DFT results

| Compound | Symmetry | System | Theory | Remark | Result | measured |
|---|---|---|---|---|---|---|
| ZrTe2 | - | sheet, on the lattice of TiTe2 | PBE | - | D(E) averaged from about 0.2 eV below to about 0.2 eV above EF 0.405 states/eV per atom | - |
| monoclinic W₃Ti₄MoSi₈ | Pm | +1.6% biaxial strain in the (010) plane | PBEsol | - | volume 14.4 Å^3/atom | - |
| trigonal CuCdNiF₆ | P3̄1c | - | PBE+U | - | formation energy -2.19 eV/atom | - |
| tetragonal Mn₃Co₃In₂ | P4̄m2 | - | PET-OMat-S (machine-learned potential) | - | shear modulus (VRH average) 35.80 GPa; E_Hill 96.76 GPa; elastic stiffness coefficient c11 121.1 GPa; elastic stiffness coefficient c12 106.9 GPa; elastic stiffness coefficient c13 97.38 GPa; elastic stiffness coefficient c33 132.2 GPa | - |
| EuGe2-type CaSi2 | P-3m1 | -0.75% biaxial strain in the (11-20) plane | PBEsol | without LO-TO splitting | highest optical phonon frequency at Γ 441 cm^-1 | unstrained CaSi2 (layered Zintl phase, R-3m): highest zone-centre phonon 415 cm⁻¹ (powder, Raman spectroscopy) |
| GeSb₂S₄ | - | two-dimensional crystal | LDA | doubtful: the gap is so narrow that the bands may be crossed or inverted | theoretical minimum direct band gap 0.419 eV | - |
| tetragonal GeSi₄C₅ | I4̄ | - | SevenNet-l3i5 (machine-learned potential) | - | minimum optical phonon frequency ω_min at the Γ point (imaginary modes negative) 240.7 cm^-1 | - |
| cubic lanthanum disilicate | Fd3̄m | - | PBEsol | - | volume 11.3 Å^3/atom | La2Si2O7 (P-1): volume 13.17 Å³/atom (diffraction) |
| cubic Mg₃Cu₃Sb₄ | P4̄3m | - | PBE | - | formation energy -0.02 eV/atom | - |
| tetragonal Li₆SiWTe₈ | P4̄2m | - | r²SCAN | doubtful: it includes the strain energy of another functional's geometry | formation energy -0.58 eV/atom | - |
| monoclinic Sn₄S₅Se₃ | Cm | -1.5% biaxial strain in the (001) plane, other dimensions held | PBEsol | - | mean NN distance 2.598 Å; shortest Sn–neighbor distance in the first coordination shell 2.565 Å; longest Sn–X distance (X = first-shell neighbor) 2.693 Å | - |
| trigonal BAlSb₂ | P3m1 | - | PBEsol | - | D(E) averaged from about 0.2 eV below to about 0.2 eV above EF 0.110 states/eV per atom | - |
| hexagonal W₃AlC₂ | P6₃/mmc | +3.38% shear strain between [11-20] and [0001] | LAK | - | D(E) averaged from about 0.4 eV below to about 0.4 eV above EF 0.624 states/eV per atom; elastic strain energy 3.224 meV atom⁻¹; shearing stress (τ) 2.289 GPa | - |
| monoclinic Cd₃Ag₅ | Pm | - | PBEsol | - | theoretical band gap 0.00 eV | - |
| pyrochlore lutetium hafnate | Fd3̄m | - | MACE-MPA-0 (machine-learned potential) | - | volume 12.7 Å^3/atom | - |
| cubic ZnTeO₄ | F4̄3m | - | PBEsol | - | K0 64 GPa | - |
| cubic LiAlCo₄Se₈ | F4̄3m | - | HSE06 | - | theoretical band gap 1.17 eV | - |
| monoclinic LuTiO₃Cl | C2/m | +1.6% biaxial strain in the (010) plane | PBE | - | length of lattice vector a 10.09 Å; lattice constant b 3.798 Å; length of lattice vector c 9.774 Å; ρ_calc 5.651 g/cc; mean NN distance 2.087 Å; shortest Lu–neighbor distance in the first coordination shell 2.137 Å | - |
| Ge2PBr | - | sheet, +1% biaxial strain in its plane | LDA | - | minimum optical phonon frequency ω_min at the Γ point (imaginary modes negative) 37.96 cm^-1 | - |
| Fe3Ni2 | P4/mmm | +1% biaxial strain in the (001) plane | PBEsol | - | D(E) averaged from about 0.2 eV below to about 0.2 eV above EF 0.698 states/eV per atom; spin polarization near EF -21.17 %; largest single-site spin moment (m_max) 2.526 Bohr magnetons; average in-plane stress (σxx + σyy)/2 (tensile > 0) 2.499 GPa | unstrained Fe0.6Ni0.4 (alloy, Fm-3m): ordered moment 2.44 μB (polycrystal, for Fe, 298 K, disordered, neutron scattering) |
| rhombohedral CaSc₂ZrO₆ | R32 | - | vdW-DF-cx | doubtful: it includes the strain energy of another functional's geometry | formation energy -3.62 eV/atom | - |
| orthorhombic indium monotelluride | Pnnm | - | HSE06@PBE | - | theoretical band gap 0.71 eV | InTe (I4/mcm): band gap 0.22 eV (polycrystal, optical absorption) |
| orthorhombic CdZnO₂ | Pmc2₁ | - | B3LYP | - | theoretical minimum direct band gap 1.914 eV | - |
| Tl2CdSnTe4 | I-42m | +0.75% uniaxial strain along [110] | MACE-MPA-0 (machine-learned potential) | - | elastic strain energy 0.137 meV atom⁻¹; axial stress under uniaxial loading (tensile positive) 0.165 GPa | - |